Task: estimate the PET-OMAD-S (machine-learned potential) result for Mo3Si5C8 (P3m1) (+1% biaxial strain in the (10-10) plane).
Answer: elastic strain energy 2.732 meV per atom and avg. in-plane stress (+ = tension) 4.067 GPa

Q: What does r²SCAN give for WMo (R-3m) (remark: doubtful: it includes the strain energy of another functional's geometry)?
A: The relative total energy (P4/mmm phase taken as zero) is 438.3 meV per atom.

Q: What does GGA-PBE give for MgZnW2O8 (P2)?
A: The frequency of the lowest Γ-point optical mode (negative values denote imaginary frequencies) is 87.35 1/cm, the one-third of the trace of the high-frequency dielectric tensor is 4.809 and the isotropically averaged refractive index n(λ → ∞) is 2.193.

Task: estimate the GGA-PBE result for HfWO4 (Cmmm) (-1% (001) biaxial strain).
Answer: DOS near EF (about ±0.2 eV) 0.768 states/eV per atom, elastic strain energy 2.225 meV per atom and avg. in-plane stress (+ = tension) -2.821 GPa

Task: estimate the AM05 result for Ag9InSnBi (P3m1).
Answer: theoretical E_gap 0.00 eV

Q: What does PET-OMAD-S (machine-learned potential) give for WHfS3Se (P3m1) (remark: doubtful: it includes the strain energy of another functional's geometry)?
A: The enthalpy of formation is -0.97 eV per atom.

As measured, unstrained CdSe (P63mc) has a band gap of 1.7 eV (300 K).
Q: What does GGA-PBEsol give for wurtzite cadmium selenide (under uniaxial strain of +1% in the [0001] direction)?
A: The theoretical E_gap is 0.50 eV.

Task: estimate the r2SCAN+SOC result for a freestanding sheet of Sn2AsPCl2 (remark: doubtful).
Answer: conduction band minimum below the vacuum level 4.13 eV

Experiment gives Cu (Fm-3m) a C44 of 74.64 GPa (fcc, 300 K, electromagnetic acoustic resonance), a Poisson's ratio of 0.35 (annealed), a longitudinal speed of sound of 5.01 km/s (approximate), a transverse speed of sound of 2.27 km/s (approximate) and a Debye temperature of 343 K (low-temperature value).
Q: What does revPBE give for fcc copper?
A: The elastic stiffness constant C44 is 80.72 GPa, the Poisson's ratio (Hill) is 0.344, the longitudinal acoustic velocity (polycrystalline average) is 4.705 km s⁻¹, the transverse acoustic velocity vT in polycrystalline form is 2.297 km s⁻¹ and the Debye temperature from elastic constants is 333.2 K.

Task: estimate the GGA-PBE result for Hf2ZrGeO8 (Amm2) (remark: doubtful).
Answer: harmonic mean of the directional hole effective masses 1.906 m_e

Task: estimate the PET-OMat-S (machine-learned potential) result for FeCo5 (P2/m).
Answer: V/N 11.0 Å3/atom

Q: What does PBE+D3(BJ) give for PbSiP2 (R3m) (4 GPa) (remark: doubtful: the k-mesh, or the interpolation on it, may be too coarse)?
A: The frequency of the lowest Γ-point optical mode (negative values denote imaginary frequencies) is 33.23 1/cm.